* PbCd2ZnSe4 [P3m1], at 4.5 GPa: DFT (PBE) volume 27.7 Å³ per atom
* FeNi3AgAl3 [P4mm]: DFT (PBE) volume 12.6 Å³ per atom
* RhCu3 [Cmmm]: DFT (PBEsol) volume 12.1 Å³ per atom
* ordered Si0.5Ge0.5 [I-4m2]: DFT (PBEsol) volume 16.6 Å³ per atom
* ordered Hf0.25Ti0.75Si [Pm], biaxial ε_∥ = -4.5%, (001) plane: DFT-LDA volume 14.1 Å³ per atom
* TiB2 (titanium diboride) [P6/mmm], 16 GPa: MS2 volume 8.0 Å³ per atom [observed: TiB2 (P6/mmm) at ambient pressure: volume 8.59 Å³/atom (diffraction)]
* Ta2O5 (tantala) [I4/mmm], 3 GPa: DFT (PBE) volume 18.9 Å³ per atom [observed: Ta2O5 (Pmmm) at ambient pressure: volume 12.73 Å³/atom (diffraction)]
* ordered Hg0.25Zn0.75S0.5Te0.5 [P3m1]: Stillinger-Weber (force field) volume 25.4 Å³ per atom
* alpha-tungsten semicarbide [P-3m1], biaxial ε_∥ = -1.6%, (0001) plane: DFT (PBEsol) volume 12.1 Å³ per atom
* ordered Al0.5In0.5N [P3m1]: DFT (PBEsol) volume 12.9 Å³ per atom
* ordered Hf0.5Zr0.5O2 [Cm]: PET-OMat-S (machine-learned potential) volume 14.9 Å³ per atom
* ScYSi2O7 [C2]: DFT (PBE) volume 12.5 Å³ per atom
* ZrSeS [P-3m1]: r2SCAN+D3(BJ) volume 24.0 Å³ per atom
* MnFeNi2 [C2/m], uniaxial strain ∥ [100]: -1%: MACE-MPA-0 (machine-learned potential) (remark: not the ground state) volume 11.4 Å³ per atom
* GaPO4 (gallium orthophosphate) [I-4]: MACE-MPA-0 (machine-learned potential) volume 16.0 Å³ per atom [observed: GaPO4 (P3121): volume 12.74 Å³/atom (293 K, diffraction)]
* ordered Hg0.5Zn0.5Te [P-4m2], uniaxial strain ∥ [001]: -4.5%: Stillinger-Weber (force field) volume 30.5 Å³ per atom